Relaxed structures from a DFT study of La on Al's site in AlN (P63mc)

They can include metastable forms and reference structures, such as a clean host or a free molecule. Learned potentials proposed many of the starting structures, and made any amorphous part.

A periodic cell (Al31LaN32, charge +2), relaxed in HSE06 with forces of up to 0.13 eV/Å left:
64
Lattice="7.7677 2.6908 -4.9791 -1.5535 8.0724 -4.9791 7.7677 2.6908 4.9791" pbc="T T T"
N 4.653 9.875 -8.067
N 7.776 9.86 -8.061
Al 6.205 8.989 -7.487
N 7.768 6.769 -5.739
N 4.698 6.248 -5.562
N 3.168 8.944 -5.581
N 6.206 9.04 -5.592
N 9.339 9.021 -5.59
N 10.85 11.619 -5.58
La 7.756 4.628 -5.013
Al 3.115 7.155 -4.995
Al 6.107 7.31 -4.958
Al 9.422 7.296 -4.958
Al 4.658 9.865 -4.963
Al 7.773 9.855 -4.968
Al 10.886 9.872 -4.972
Al 12.382 12.497 -4.988
N 1.588 4.504 -3.102
N 4.663 4.47 -3.077
N 10.871 4.462 -3.083
N 9.296 7.144 -3.088
N 3.121 7.168 -3.104
N 6.225 7.156 -3.081
N 12.39 7.176 -3.09
N 4.662 9.832 -3.092
N 7.769 9.826 -3.095
N 10.871 9.849 -3.078
N 13.933 9.896 -3.104
N 7.767 4.465 -2.653
Al 3.098 3.57 -2.491
Al 1.581 6.284 -2.507
Al 4.651 6.265 -2.496
Al 10.864 6.253 -2.49
Al 3.117 8.944 -2.491
Al 6.214 8.977 -2.48
Al 9.328 8.962 -2.486
Al 12.42 8.959 -2.489
Al 10.88 11.637 -2.493
Al 6.112 3.522 -2.383
Al 9.42 3.517 -2.386
Al 7.76 6.378 -2.349
N 1.759 0.759 -0.663
N 13.767 6.14 -0.663
N 3.082 3.561 -0.585
N 10.823 6.246 -0.606
N 4.646 6.266 -0.604
N 9.356 8.918 -0.604
N 6.212 8.971 -0.59
N 6.194 3.594 -0.51
N 9.314 3.59 -0.511
N 7.747 6.283 -0.484
Al 3.19 1.748 -0.006
Al 4.629 4.496 0.014
Al 10.896 4.481 0.011
Al 12.341 7.137 -0.003
Al 6.158 7.191 0.001
Al 9.343 7.169 0.005
Al 7.815 9.798 -0.01
Al 7.757 4.475 0.064
N 10.899 4.484 1.891
N 7.759 4.497 2.035
Al 7.759 6.371 2.311
Al 6.14 3.539 2.451
Al 9.386 3.536 2.45

A periodic cell (Al31LaN32, charge +2), relaxed in DD-RSH-CAM with forces of up to 0.10 eV/Å left:
64
Lattice="7.7677 2.6908 -4.9791 -1.5535 8.0724 -4.9791 7.7677 2.6908 4.9791" pbc="T T T"
N 4.654 9.878 -8.069
N 7.776 9.863 -8.062
Al 6.205 8.991 -7.486
N 7.765 6.766 -5.739
N 4.694 6.249 -5.564
N 3.172 8.945 -5.582
N 6.207 9.034 -5.591
N 9.338 9.017 -5.589
N 10.847 11.618 -5.582
La 7.765 4.612 -5.005
Al 3.115 7.156 -4.994
Al 6.101 7.309 -4.955
Al 9.426 7.296 -4.957
Al 4.661 9.866 -4.963
Al 7.773 9.854 -4.966
Al 10.882 9.872 -4.975
Al 12.376 12.498 -4.992
N 1.585 4.503 -3.102
N 4.661 4.47 -3.078
N 10.871 4.462 -3.084
N 9.296 7.146 -3.088
N 3.12 7.166 -3.104
N 6.223 7.158 -3.079
N 12.386 7.178 -3.091
N 4.662 9.833 -3.094
N 7.77 9.826 -3.095
N 10.871 9.852 -3.079
N 13.934 9.897 -3.104
N 7.766 4.47 -2.645
Al 3.096 3.571 -2.492
Al 1.58 6.283 -2.506
Al 4.649 6.264 -2.494
Al 10.862 6.253 -2.489
Al 3.118 8.942 -2.492
Al 6.213 8.98 -2.48
Al 9.33 8.965 -2.486
Al 12.419 8.96 -2.491
Al 10.882 11.639 -2.493
Al 6.104 3.52 -2.379
Al 9.427 3.515 -2.379
Al 7.759 6.389 -2.345
N 1.775 0.754 -0.67
N 13.758 6.141 -0.67
N 3.084 3.562 -0.586
N 10.821 6.246 -0.605
N 4.646 6.268 -0.603
N 9.358 8.916 -0.604
N 6.212 8.975 -0.59
N 6.195 3.594 -0.512
N 9.313 3.588 -0.511
N 7.745 6.284 -0.484
Al 3.197 1.748 -0.008
Al 4.632 4.497 0.015
Al 10.893 4.48 0.012
Al 12.338 7.136 -0.007
Al 6.158 7.193 0.002
Al 9.342 7.168 0.006
Al 7.821 9.796 -0.012
Al 7.757 4.475 0.068
N 10.902 4.486 1.889
N 7.76 4.495 2.037
Al 7.757 6.368 2.306
Al 6.134 3.539 2.449
Al 9.393 3.536 2.447
